Fe4Ti2O9 (space group Cc) was studied in r2SCAN, where its shear modulus μ equals 70 GPa and its modulus of elasticity in tension equals 187 GPa. MgNi4O8 (space group R-3m) was studied in r²SCANh, where its theoretical Eg (direct) equals 1.45 eV, its theoretical density equals 4.82 g cm⁻³ and its energy relative to competing phases equals 59 meV atom⁻¹. Within r²SCAN+rVV10, monoclinic ZrTiSe4 (space group P2/m) is found to have an average voltage vs. Li down to 0.05 V of 1.05 V, a Li storage capacity down to 0.05 V of 471 mAh/g and a volume expansion on discharge to 0.05 V vs. Li metal of 77 %. In experiments on Cu9S5 (R-3m), the volume is 15.33 Å³/atom (diffraction). Within PBEsol, digenite (Cu9S5) is found to have a cell volume per atom of 14.3 Å^3/atom. Within HSE06, CuTaF6 (space group P42/mcm) is found to have a theoretical energy gap of 2.98 eV. Sr3CaS4 (space group Cmmm) was studied in r2SCAN, where its cell volume per atom equals 26.5 Å^3/atom. monoclinic Ag2CdSiTe3Se (space group Cm) was studied in HSE06, where its theoretical energy gap equals 1.14 eV. Within r2SCAN, the monoclinic iron germanide (110) surface is found to have a surface formation energy of 1.26 J/m^2. Within r²SCAN+U, monoclinic V2WO8 (space group Cm) is found to have a cell volume per atom of 13.0 Å^3/atom. ScTi2N2 (space group C2/m) (double counting: following, bands: r2scan, kelvin: 600) was studied in r²SCAN+DMFT at 600 K, where its minimum of the magnetic-ion character at the VBM and at the CBM (DMFT, 0 if gapless or if the gap is set by a wide band) equals 0.00 %. triclinic NaMo2(P2O7)2 (space group P1) was studied in r²SCAN+U, where its ΔHf equals -2.40 eV atom⁻¹. Heusler Co2NbAl was studied in r²SCAN+rVV10, where its theoretical density equals 7.61 g cm⁻³, its energy relative to competing phases equals -123 meV atom⁻¹, its cohesive energy (E_coh) equals 5.56 eV atom⁻¹ and its electronic density of states at the Fermi level N(EF) equals 0.20 per eV per atom. Within r2SCAN, monoclinic Ho6NiSe5 (space group C2/m) is found to have a shear modulus μ of 47 GPa and a modulus of elasticity in tension of 114 GPa. monoclinic Sr2Mg2P3 (space group C2/m) was studied in r2SCAN, where its theoretical density equals 3.12 g cm⁻³, its energy relative to competing phases equals 32 meV atom⁻¹ and its cohesive energy (E_coh) equals 3.60 eV atom⁻¹. trigonal SrCu2S2 (space group P-3m1) was studied in r2SCAN, where its ΔHf equals -1.08 eV atom⁻¹. rhombohedral Ba2CaB6O12 (space group R-3) was studied in r2SCAN, where its ΔHf equals -2.92 eV atom⁻¹.